DFT results

We ran G0W0 with spin-orbit coupling on PbHfB₂O₆ (R3̄) and found that its theoretical band gap E_g is 5.79 eV.
We ran DFT (r2SCAN) on InMgGd (112̄1) (P6̄2m) (remark: on the MgIn side of (11−21), with the saddle 0.65 eV below the gas) and found that its r2SCAN activation energy for H₂O dissociation from the gas phase is 0.00 eV.
When a H interstitial in half-Heusler CoNbSb (F4̄3m) is calculated with DFT (r2SCAN), the binding energy of a single interstitial H atom is -0.10 eV, the effective volume of one added hydrogen atom is 2.3 Å^3 and the change in total magnetic moment of the cell on adding one H atom is -3.95 μ_B.
When ordered Hf₀.₅Ti₂.₅N₂ (1 1 2̄) (C2/m) is calculated with DFT (r2SCAN), the surface energy γ is 1.74 J/m2.
When ZnAuSc₂ (P4/mmm) is calculated with r2SCAN+rVV10, the shear modulus G is 57 GPa and the Young modulus is 143 GPa.
We ran hybrid DFT (HSE06) on VSr₂N₃ (C2/c) and found that its theoretical band gap E_g is 2.53 eV.
When a S interstitial in Pd₂Te (Pnma) is calculated with DFT (r2SCAN) (remark: with the framework broken), the binding energy of a single interstitial S atom is -0.75 eV.
We ran DFT (r2SCAN) on RuTh₂ (C2/m) and found that its D_calc is 11.87 g cm⁻³, its energy relative to competing phases is 36 meV/atom, its atomization energy per atom is 6.46 eV atom⁻¹ and its N(E_F) is 0.93 per eV per atom.
We ran hybrid DFT (HSE06) on SnBeAg₂S₄ (I4̄) and found that its theoretical E_g (direct) is 2.09 eV and its theoretical fundamental gap including spin–orbit effects is 2.09 eV.
When ZnBa₃O₄ (Pnma) is calculated with hybrid DFT (HSE06), the theoretical band gap E_g is 4.36 eV.
We ran DFT (r2SCAN) on Pd₂Y₅ (1 0 0) (C2/c) (remark: on (100), next to Y) and found that its activation barrier E_a for CH₄(ads) dissociation calculated with the r2SCAN functional is 0.67 eV, its r2SCAN activation energy for CH₄ dissociation from the gas phase is 0.532 eV, its final-state energy for CH₄ dissociation onto adjacent sites (r2SCAN) is -1.48 eV and its r2SCAN TS energy for CH₄ dissociation relative to the gas-phase molecule and clean surface is 0.53 eV.
We ran DFT (r2SCAN) on V₂CaO₆ (Pbcn) and found that its bulk modulus K is 111 GPa. Experimentally, V2CaO6 (C2/m) has a bulk modulus of 49.1 GPa (powder, high-pressure synchrotron X-ray diffraction).
When Li2CdSnS4 (Pmn21) is calculated with HSE06+D3, the theoretical band gap E_g is 3.20 eV. When it is measured, the band gap is 3.26 eV (orthorhombic).
We ran HSE06+D3 on Sr₂SeBr₂ (P3̄m1) and found that its enthalpy of formation is -2.35 eV atom⁻¹.
When wolframite-type MgWO4 (P2/c) is calculated with hybrid DFT (HSE06), the theoretical E_g (direct) is 4.93 eV and the theoretical fundamental gap including spin–orbit effects is 4.85 eV. As measured, it has an optical gap of 4.17 eV (at an unstated temperature, by ultraviolet–visible spectroscopy, on a sample made by solid-state reaction) and a band gap of 4.06 eV (wolframite, direct, optical absorption).
We ran DFT (r2SCAN) on the (114) surface of SrSeO4 (I41/a) and found that its surface energy γ is 0.61 J/m2.